LAK run on 1T-nickel ditelluride (P-3m1, trigonal) finished: calculated band gap = 0.00 eV [observed: band gap 0 eV (a metal, no gap)]
DFT (r2SCAN) run on YB3O6 (Ibam), +2.4% biaxial strain in the (100) plane, other dimensions held finished: calculated smallest direct gap = 5.603 eV
hybrid DFT (HSE06) run on wurtzite GaSb (P63mc), at 2 GPa finished: calculated smallest direct gap = 0.825 eV [observed: GaSb (P63mc): band gap 0.84 eV (nanostructure, monochromated valence EELS onset)]
DFT (PBEsol) run on HfTiSe4 (P21/m) finished: bulk modulus = 71 GPa
HSE06@PBE run on ilmenite-type ZnSnO3 (R-3) finished: calculated band gap = 3.25 eV [observed: optical gap 3.7 eV (at an unstated temperature, by optical absorption)]
MACE-MPA-0 (machine-learned potential) run on rock-salt cobalt monoxide (remark: not the ground state) finished: volume = 10.2 Å³/atom [observed: volume 9.65 Å³/atom (diffraction)]
DFT (PBEsol) run on PtCu3 (Pm-3m) finished: volume = 12.3 Å³/atom
vdW-DF-cx run on Sc4GeTe7 (P-3m1, trigonal) (remark: doubtful: it includes the strain energy of another functional's geometry) finished: formation energy = -1.01 eV/atom
GFN1-xTB (tight binding) run on TiO2 (titania) (P3_121, trigonal), under uniaxial strain of -0.5% in the [0001] direction finished: calculated band gap = 3.14 eV [observed: unstrained TiO2 (phase not stated): band gap 3.03 eV (0 K, direct)]
DFT (PBEsol) run on ordered Sn0.25Si0.25Ge0.5 (R3m, rhombohedral), biaxially strained by -0.5% in the (10-10) plane finished: lattice constant c = 40.30 Å, density = 4.929 g/cm³, mean distance to the nearest neighbour = 2.469 Å, shortest distance from Ge to its first shell of neighbours = 2.381 Å, longest distance from Ge to its first shell of neighbours = 2.638 Å, strain normal to the (10-10) plane = 0.314 %
GW (G0W0@PBE) run on wurtzite MgO (P63mc), +2% biaxial strain in the (11-20) plane finished: calculated band gap = 5.60 eV [observed: unstrained MgO (Fm-3m): band gap 7.7 eV (direct, optical)]
DFT (r2SCAN) run on greenockite (cadmium(II) sulfide) (remark: without LO-TO splitting) finished: highest zone-center phonon = 295 cm-1 [observed: CdS (F-43m): highest zone-centre phonon 246 cm⁻¹ (film, 4.1 nm, 100 K, in situ resonant Raman)]
DFT-LDA run on GeSb (F-43m) (remark: doubtful) finished: energy relative to the rocksalt structure = 254.0 meV/atom
PET-MAD-S 1.6 (machine-learned potential) run on HfSSe (R3m, rhombohedral), under uniaxial strain of +2% in the [1-100] direction finished: volume = 24.7 Å³/atom
PET-OMat-S (machine-learned potential) run on NiRu (P4/mmm, tetragonal), in the unit cell of NiFe finished: lowest optical phonon at the zone centre (negative if imaginary) = 223.9 cm⁻¹
DFT (PBE) run on ordered Cs0.25K0.75HgSb (P2/m, monoclinic) finished: shortest distance from Hg to its first shell of neighbours = 2.819 Å, longest distance from Hg to its first shell of neighbours = 2.853 Å